Calculated properties

Within TPSS, ordered Sc0.5Al0.5N [R-3m, rhombohedral] is found to have a calculated largest Eg near the Fermi energy of 0.517 eV and a calculated highest occupied to lowest unoccupied eigenvalue gap of 0.517 eV.

Within DFT (PBE), Pt2Al3 [P-3m1] (under -0.8% of biaxial strain in the (0001) plane) is found to have a DOS within ~0.4 eV of EF of 0.186 states/eV per atom.

Within r²SCAN+rVV10, ordered Ta0.5Nb0.5As0.5P0.5 [Imm2, orthorhombic] (remark: doubtful: it includes the strain energy of another functional's geometry) is found to have an E_f of -0.90 eV/atom.

Within DFT-LDA, a (0 1 0)-oriented surface of niobium tungsten oxide NbWO4 [Cmmm, orthorhombic] (3.5 Å thick layer) is found to have an E_vac − EF of 5.25 eV.

A (10-10)-oriented surface of hafnium molybdenum phosphide HfMoP [P-62m, hexagonal] (18.0 Å thick layer) was studied in DFT (PBE), where its specific surface energy equals 2.23 J/m².

The neutral V_Na defect in pyrochlore sodium antimonate (relative to the pure elements, supercell of 40 atoms) was studied in DFT (PBE), where its defect formation energy equals 3.98 eV.

A (1 0 0)-oriented surface of α-PbO2-type titania (4.5 Å thick layer) was studied in DFT (PBEsol), where its conduction band minimum below the vacuum level equals 4.77 eV. When TiO2 (rutile, P42/mnm) is measured, the electron affinity is 4 eV.

Within DFT-LDA, the In_Si defect in zirconium beryllium silicide ZrBeSi [P6_3/mmc, hexagonal] (1/8 substitution) (remark: doubtful: it includes the strain energy of another functional's geometry) is found to have an energy of substitution of 2.18 eV.

Within AM05, TaAg2SbO6 [R-3, rhombohedral] is found to have a B0 of 179 GPa.

Within DFT (PBE), Ni2MnPt2CoFe2 [C2/m, monoclinic] is found to have an E_f of -0.12 eV/atom.

Within DFT (PBE), the (10-11) surface of Sn4As3 [R-3m] (7.0 Å film) is found to have an E_vac − EF of 4.40 eV.

A slab cut parallel to the (110) plane of Au-Mg compound AuMg (~9 Å thick) was studied in DFT (PBE), where its E_vac − EF equals 3.90 eV.

the magnesium zinc oxide MgZn5O6 [P3m1, trigonal] was studied in SCAN, where its calculated largest Eg near the Fermi energy equals 1.417 eV and its calculated highest occupied to lowest unoccupied eigenvalue gap equals 1.417 eV.

Within HSE06@PBE, the neutral V_Al defect (site 1 of 2) in alane [Pnnm, orthorhombic] (cell size N_atoms = 48) is found to have a calculated largest Eg near the Fermi energy of 2.623 eV, a calculated highest occupied to lowest unoccupied eigenvalue gap of 0.746 eV, a total spin magnetic moment of the cell of 0.999 μ_B and a highest spin magnetic moment among all atomic sites of 0.113 μ_B. As measured, undoped AlH3 (R-3c) has an optical gap of 3.72 eV (powder, UV-vis diffuse reflectance absorption edge).

Within DFT (PBE), a (1 1 0)-oriented surface of ordered Hf0.5Ti0.5N [P4/mmm, tetragonal] (4.4 Å thick layer) is found to have a DOS within ~0.2 eV of EF of 0.557 states/eV per atom.

A (0 0 1)-oriented surface of m-hafnia (10.3 Å thick layer) was studied in DFT-LDA, where its valence band maximum below the vacuum level equals 7.42 eV.

A 2D sheet of GeBi2Te4 [R3m, rhombohedral] (1L) was studied in r²SCAN+rVV10 (remark: doubtful), where its valence band maximum below the vacuum level equals 5.38 eV.

Within DFT (PBE), a (11-20)-oriented surface of aluminum diboride [P6/mmm, hexagonal] (9.0 Å thick layer) is found to have a DOS within ~0.2 eV of EF of 0.177 states/eV per atom.

Within DFT (PBE), a (1 0 0)-oriented surface of ordered Ga0.4Al0.6P0.6As0.4 [Imm2, orthorhombic] (5.9 Å thick layer) is found to have an average nearest-neighbor distance of 2.383 angstrom, a height difference between the highest and lowest nuclei in the film of 4.485 angstrom and a closest atom–atom distance of 2.338 angstrom.

Ag2Ga2Se3S [C2] was studied in PET-MAD-S 1.6 (machine-learned potential), where its mixing energy relative to AgGaS2 and AgGaSe2 in the I-42d structure equals 2.284 meV per atom.

Within optB88-vdW, a slab cut parallel to the (001) plane of Hf3C2N (thickness ~14 Å, B replacing the outermost C atoms) is found to have a DOS within ~0.2 eV of EF of 0.318 states/eV per atom.

The Al_Sn defect in ordered Sn0.25Si0.25Ge0.5 [R3m, rhombohedral] (1/7 substitution) was studied in PET-MAD-S 1.6 (machine-learned potential), where its energy of substitution equals -0.34 eV.

Within DFT (PBE), a (1 1 1)-oriented surface of Pd-Ru compound PdRu3 [Pm-3m, cubic] (4.4 Å thick layer) (remark: doubtful) is found to have a DOS within ~0.2 eV of EF of 1.493 states/eV per atom.

Na8SeS3 [Pm-3m] was studied in r2SCAN meta-GGA (remark: doubtful: it includes the strain energy of another functional's geometry), where its E_f equals -1.27 eV/atom.

MoP [P-6m2] was studied in DFT (PBE), where its DOS within ~0.2 eV of EF equals 0.386 states/eV per atom and its mean magnitude of the group velocity on the Fermi surface equals 6.269 10⁵ m/s.

Within PET-OMat-S+D3(BJ) (machine-learned potential), InGa2Al2P5 [R3m] is found to have a wavenumber of the lowest-lying optical phonon at the Brillouin zone centre (negative if imaginary) of 45.75 1/cm.

Within r2SCAN meta-GGA, the (101) surface of RhPb2 [I4/mcm] (11.2 Å film) is found to have an E_vac − EF of 4.03 eV.

ordered ZnSi0.5Ge0.5N2 [Pc, monoclinic] was studied in SCAN, where its electron effective mass equals 0.26 m0.

Within optB88-vdW, 1T-tantalum diselenide (remark: doubtful: it includes the strain energy of another functional's geometry) is found to have an E_f of -0.81 eV/atom.

Within DFT (PBEsol), a slab cut parallel to the (111) plane of Mg-Zr compound MgZr3 (~10 Å thick) is found to have an E_vac − EF of 4.08 eV.

The (010) surface of CdV2O6 [C2/m] (3.6 Å film) was studied in DFT (PBEsol), where its specific surface energy equals 0.42 J/m².

A neutral S interstitial in Ga4Se3S [P3m1] (under -2.4% of biaxial strain in the (0001) plane, 32-atom cell) was studied in HSE06@PBE, where its calculated largest Eg near the Fermi energy equals 1.688 eV and its calculated highest occupied to lowest unoccupied eigenvalue gap equals 1.688 eV.